DFT results

Task: estimate the GFN1-xTB (tight binding) result for epsilon-cobalt monosilicide (+3% uniaxial strain along [111], other dimensions held) (remark: without LO-TO splitting).
Answer: top optical phonon 387 cm⁻¹
Experiment gives unstrained CoSi (B20 cubic, P213) a highest zone-centre phonon of 423.4 cm⁻¹ (single crystal, 40 K, inelastic neutron scattering).

Task: estimate the r2SCAN meta-GGA result for H6PdSr [R-3m] (on the lattice of SrNiH6).
Answer: lowest optical phonon at the zone centre (negative if imaginary) 112.1 cm⁻¹, mean electronic relative permittivity 5.457, long-wavelength refractive index (mean over directions) 2.336 and birefringence (extraordinary less ordinary index) 0.035

Q: What does r2SCAN meta-GGA give for Co4MnTi3 [Im-3m]?
A: The density is 7.015 g/cm³, the mean distance to the nearest neighbour is 2.556 Å, the lattice constant a is 5.902 Å and the mean distance from the Mn site to its 8 nearest neighbours is 2.556 Å.

Task: estimate the PET-OMAD-S (machine-learned potential) result for AuClRb2 [Cmcm] (+2.4% uniaxial strain along [010]).
Answer: energy relative to the unstrained cell 1.221 meV/atom and uniaxial stress, positive in tension 0.448 GPa

Task: estimate the HSE06 hybrid DFT result for Bi2GaInO8 [P-1].
Answer: volume 13 Å³ per atom

Task: estimate the DFT (PBEsol) result for AlB8Cd2Ta [P6/mmm].
Answer: density of states within about 0.4 eV of the Fermi level 0.183 states/eV per atom

Q: What does DFT (PBEsol) give for NbO7Sn2Ta [Cm] (+2% uniaxial strain along [001])?
A: The energy relative to the unstrained cell is 1.459 meV/atom and the uniaxial stress, positive in tension is 1.618 GPa.

Task: estimate the BEEF-vdW result for NaRbS2Zn [P3m1] (remark: doubtful: the cell is unstable against strain in DFT).
Answer: elastic constant C11 39.20 GPa, elastic constant C12 29.94 GPa, elastic constant C13 13.41 GPa, elastic constant C33 62.00 GPa and elastic constant C44 -11.34 GPa

Task: estimate the r²SCAN+D4 result for AuBa2Cu [P6_3/mmc].
Answer: volume 38 Å³ per atom

Q: What does r2SCAN meta-GGA give for Gd2GeMn2Si5 [Amm2]?
A: The longitudinal speed of sound in a polycrystal is 5.156 km/s, the transverse speed of sound in a polycrystal is 2.848 km/s and the elastic Debye temperature is 368.9 K.

Q: What does MACE-MPA-0+D3(BJ) (machine-learned potential) give for Y4Al3GaO12 [P-1]?
A: The energy of formation is -3.4 eV per atom.

Task: estimate the DFT-LDA result for LiPdSiY [F-43m].
Answer: mean electron mass 0.51 electron masses

Q: What does DFT (PBEsol) give for zinc-blende BeSe [F-43m] (+3.38% shear strain between [001] and [110])?
A: The energy relative to the unstrained cell is 4.054 meV/atom and the shear stress is 2.270 GPa.

Task: estimate the DFT-LDA result for full-Heusler AuBiSr2.
Answer: computed band gap 0.3 eV

Q: What does PET-OMAD-S (machine-learned potential) give for AlAsBiIn [Pmmn]?
A: The lowest optical phonon at the zone centre (negative if imaginary) is 28.38 cm⁻¹.

Task: estimate the TM result for Ga3La2Pt [Imm2].
Answer: density of states within about 0.2 eV of the Fermi level 0.749 states/eV per atom

Q: What does DFT (PBEsol) give for O2P2Te [I4/mmm]?
A: The density of states within about 0.2 eV of the Fermi level is 0.234 states/eV per atom.

Task: estimate the PET-OMat-S+D3(BJ) (machine-learned potential) result for LiRbTe [P-6m2].
Answer: energy of formation -1.0 eV per atom

Q: What does HSE06 hybrid DFT give for MgSe3Te2Zn4 [R3m]?
A: The computed smallest direct gap is 1.577 eV.

Q: What does MACE-MPA-0 (machine-learned potential) give for MgSe3TeZn3 [P3m1] (remark: without LO-TO splitting)?
A: The top optical phonon is 280 cm⁻¹.

Q: What does HSEsol give for P2Ru2Y [I4/mmm] (+3.38% shear strain between [100] and [001]) (remark: without LO-TO splitting)?
A: The top optical phonon is 448 cm⁻¹.

Q: What does PBE0-1/3 give for AlB2N3 [I-4m2] (at 6 GPa)?
A: The computed smallest direct gap is 6.521 eV.

Task: estimate the r²SCAN+SOC result for AsBi2Cd3Sb3Sn3 [Cm] (remark: doubtful: it includes the strain energy of another functional's geometry).
Answer: energy of mixing from CdSnAsSb and CdSnBiSb in the R3m structure 1.216 meV/atom

Task: estimate the PET-OMat-S (machine-learned potential) result for ZrPt2Ag [P4/mmm].
Answer: volume 18 Å³ per atom